Y4HgS2 in Cmcm, No. 63 by r²SCAN → magnetic moment 0.00 μB/atom
BaZnSbF in P4/nmm, No. 129 by r²SCAN+rVV10 → magnetic moment 0.00 μB/atom
YbAl2Ge2 in P-3m1 by r²SCAN → elongation of the Wulff shape 1.01, Wulff shape flatness 1, percentage of total facet area from the dominant form in the equilibrium morphology 42 %, average surface energy γ_avg of the Wulff particle 0.938 J/m2, energy of formation for a particle 5 nanometres in size -0.343 eV atom⁻¹, Wulff shape sphericity Ψ 0.94
ordered CaSe0.25S0.75 in Pm-3m, No. 221 by TDDFT on the F centre (PBE0, in an embedded cluster) → mean F-band absorption energy E_abs from time-dependent DFT 2.81 eV, TD-DFT energy of the lowest component of the F-centre absorption band 2.81 eV, F-center band splitting (TDDFT) 0.00 eV
alpha-NbO2 in I41/a by r²SCANh → atomic volume 11.7 Å³ per atom [measured: volume = 11.71 Å³/atom (diffraction)]
K3OBr in Pm-3m, No. 221 by the study of doping limits (r²SCAN+rVV10, against HSE06's band edges) → p-type dopability limit above the valence band edge -0.07 eV
CuIn5Se8 in P-42m, No. 111 by the study of doping limits (r²SCAN+rVV10, against HSE06's band edges) → n-type doping limit below the conduction band minimum -0.169 eV, p-type dopability limit above the valence band edge 0.58 eV
ScIn3Al8Sb12 in P1, No. 1 by HSEsol → formation enthalpy -0.26 eV atom⁻¹
B2 LuZn, neutral zinc-site vacancy, zinc chemical potential at its upper limit by r²SCAN → defect formation enthalpy ΔHf 1.60 eV
alpha-tellurium dioxide in P4_12_12, No. 92 by HSEsol → calculated Eg 4.17 eV [measured: optical gap = 3.5 eV]
Nb3P in P42/n, (210) surface by r²SCAN → E_surf 2.29 J/m2
Tc2FeCo in F-43m, No. 216, non-spin-polarized by r²SCAN → formation enthalpy 0.52 eV atom⁻¹
Ca3Pt2Ge3 in Cmcm by r²SCAN → calculated Eg 0.00 eV
kesterite-type Cu2ZnSiTe4 by r²SCAN → r2SCAN electronic dielectric constant 10.97
Th3Pd4 in R-3, No. 148, (10-10) face by r²SCAN+rVV10 → WF 3.17 eV
SrYIn in P63/mmc by r²SCAN → formation enthalpy -0.40 eV atom⁻¹